Wadsley–Roth Nb12O33W, -1% equibiaxial strain in (100) by HSE06 -> lattice constant a 22.50 Å, lattice constant b 3.771 Å, lattice constant c 17.60 Å, density 4.844 g/cm³, mean distance to the nearest neighbour 1.840 Å, shortest distance from Nb to its first shell of neighbours 1.768 Å; vs measured: Nb12O33W (C2): a = 22.3, b = 3.828, c = 17.749 Å (single crystal, single-crystal X-ray diffraction, on the paper's own axes)
Co4Fe3Ni5 [Pmm2, No. 25], +1.5% equibiaxial strain in (001) by PBEsol -> longest distance from Fe to its first shell of neighbours 2.501 Å, strain normal to the (001) plane -1.799 %